Computed values

We ran DFT-PBEsol on ordered AlAs0.5Sb0.5 [Cm] (Cm ordering, 44% unlike pairs) and found that its ΔE_f is -0.24 eV/atom.

We ran PET-OMAD-S (machine-learned potential) on PbSc2B2O7 [R32] and found that its volume is 16.6 A^3/atom.

As measured, unstrained RuSb2 (Pnnm) has a volume of 21.05 Å³/atom (diffraction). When marcasite-type ruthenium diantimonide (+2.4% (001) biaxial strain) is calculated with PET-MAD-S 1.6+D3(BJ) (machine-learned potential), the volume is 22.0 A^3/atom.

We ran DFT-PBE on Ba2 O6 Ti1 Zr1 [Amm2] (+2% (100) biaxial strain) and found that its volume is 14.8 A^3/atom.

We ran rev-vdW-DF2 on Bi3 Sb1 Te6 [R3m] (-1.5% (0001) biaxial strain) and found that its volume is 33.7 A^3/atom.

When F2 Ge2 O1 [C2/m] ((001)-plane biaxial strain: -1.5%, cell clamped out of plane) is calculated with vdW-DF-cx, the calculated VBM–CBM gap is 2.95 eV.

We ran DFT-PBE on Pb2ZrTiO6 (PZT 50/50) [P4/mmm] and found that its ΔE_f is -2.35 eV/atom.

We ran PET-OMat-S (machine-learned potential) on Ba1 Cl1 P1 Zr1 [R3m] and found that its G_H is 19.59 GPa, its VRH-averaged elastic modulus E is 51.00 GPa, its c11 is 70.18 GPa, its c12 is 27.27 GPa, its c13 is 31.19 GPa and its c33 is 66.28 GPa.

We ran DFT-PBE on HfSi4C5 [R3m] and found that its direction-averaged hole mass m_h (harmonic mean) is 0.723 m0.

When Au1 Co1 O4 P1 [Cmcm] is calculated with PBE+U, the maximum local spin moment is 2.760 μ_B.

When Co1 Fe1 Mn1 Pd1 [Pmmm] is calculated with DFT-PBEsol, the mean density of states in a window of roughly ±0.2 eV centred on E_F is 0.868 states/eV per atom, the mean Fermi velocity ⟨v_F⟩ is 2.947 10⁵ m/s, the spin polarisation near the Fermi level is -58.09 % and the maximum local spin moment is 3.462 μ_B.

When Cl1 Cs2 P1 Rb2 [R-3m] is calculated with DFT-PBE, the c44 is 4.72 GPa, the ν_H is 0.274, the longitudinal sound speed in the polycrystalline material is 2.194 km s⁻¹, the polycrystalline transverse sound velocity is 1.225 km s⁻¹ and the elastic-constant Debye temperature T_D is 111.4 K.

We ran SevenNet-0 (machine-learned potential) on Al1 In5 P6 [Cm] (remark: without LO-TO splitting) and found that its highest-frequency Γ mode without LO–TO splitting is 367 cm^-1.

When TiCO4 [P63mc] is calculated with DFT (LDA), the electron effective mass m* is 2.68 m0.

When zinc-blende Si0.5Ge0.5 is calculated with GFN1-xTB (tight binding), the volume is 23.1 A^3/atom.

When Ga1 Pb1 Ti6 [P-6m2] (pressure: 8 GPa) is calculated with DFT-PBE, the relative change in volume ΔV/V_0 is -6.078 %.

We ran rev-vdW-DF2 on As2 Cr1 Ni1 Se6 [C2] (pressure: 4 GPa) and found that its calculated VBM–CBM gap is 0.00 eV.

Experimentally, WN (P-6m2) has a volume of 10.23 Å³/atom (diffraction). We ran MACE-MPA-0 (machine-learned potential) on WN (tungsten mononitride) [P6_3/mmc] and found that its volume is 9.9 A^3/atom.

We ran DFT-PBE on ordered Ge0.5Si0.5O2 [P6_3] ((0001)-plane biaxial strain: -1.5%, cell clamped out of plane) and found that its electron effective mass m* is 0.55 m0.

We ran Stillinger-Weber (force field) on Cd1 Hg4 Se6 Zn1 [Cm] and found that its G_H is 22.29 GPa, its VRH-averaged elastic modulus E is 58.87 GPa, its ν_H is 0.320, its longitudinal sound speed in the polycrystalline material is 3.371 km s⁻¹, its polycrystalline transverse sound velocity is 1.733 km s⁻¹ and its elastic-constant Debye temperature T_D is 192.4 K.

We ran rev-vdW-DF2 on Al1 B1 Ga1 N3 [Cm] and found that its volume is 9.4 A^3/atom.

In experiments on Cu1 S2 Sc1 (P3m1), the volume is 18.40 Å³/atom (diffraction). When Cu1 S2 Sc1 [P3m1] is calculated with MACE-MPA-0 (machine-learned potential), the volume is 18.4 A^3/atom.

Experiment gives LaS (Fm-3m) a volume of 24.24 Å³/atom (diffraction). When rock-salt lanthanum monosulfide [Fm-3m] is calculated with DFT-PBEsol, the volume is 24.5 A^3/atom.

We ran DFT-PBEsol on Nb1 O4 V1 [I-4m2] (-1% (001) biaxial strain) and found that its out-of-plane strain ε_⊥ for the (001) orientation is 1.805 %.

We ran DFT-PBEsol on Hf2 O8 Sn1 Zr1 [P1] and found that its volume is 11.6 A^3/atom.

In experiments on HgAl2S4 (I-4), the volume is 22.07 Å³/atom (diffraction). When HgAl2S4 [Fd-3m] is calculated with MACE-MPA-0 (machine-learned potential), the volume is 19.9 A^3/atom.

When ordered Sn0.3Ge0.4Si0.3 [Cm] is calculated with GFN1-xTB (tight binding), the volume is 25.6 A^3/atom.

When Al1 Mo1 [Cmmm] (uniaxially strained by +3% along [100]) is calculated with DFT-r2SCAN, the volume is 15.3 A^3/atom.

In experiments on unstrained LaCo5 (CaCu5 type, P6/mmm), the density is 7.983 g/cm³ (X-ray density). In experiments on unstrained LaCo5 (P6/mmm), a = 5.105, c = 3.966 Å. When CaCu5-type LaCo5 (+2.4% (11-20) biaxial strain) is calculated with DFT-PBEsol, the unit-cell edge length a is 4.980 Å, the c is 4.019 Å, the crystal density is 8.575 g/cm³, the average nearest-neighbour interatomic distance is 2.483 Å, the shortest Co nearest-neighbour distance is 2.391 Å and the longest center-to-vertex distance in the Co coordination polyhedron is 2.552 Å.

We ran SevenNet-l3i5 (machine-learned potential) on Ag1 Au2 Sn1 [P-6m2] (-0.8% (0001) biaxial strain) and found that its strain energy is 0.782 meV/atom and its mean in-plane stress σ_∥ (positive = tensile) is -0.683 GPa.

Experiment gives unstrained MnPS3 (monoclinic, C2/m) a band gap of 3.0 eV. When MnPS3 (manganese phosphorus trisulfide) [C2/m] (+2% (001) biaxial strain) is calculated with DFT (LDA), the calculated lowest direct bandgap is 0.615 eV.

When Ag1 Br6 In1 Rb2 [Fm-3m] (at the lattice parameters of Cs2AgInBr6) is calculated with DFT-PBEsol, the average nearest-neighbour interatomic distance is 2.934 Å and the Rb-site bond length averaged over the 12 nearest neighbours is 3.860 Å.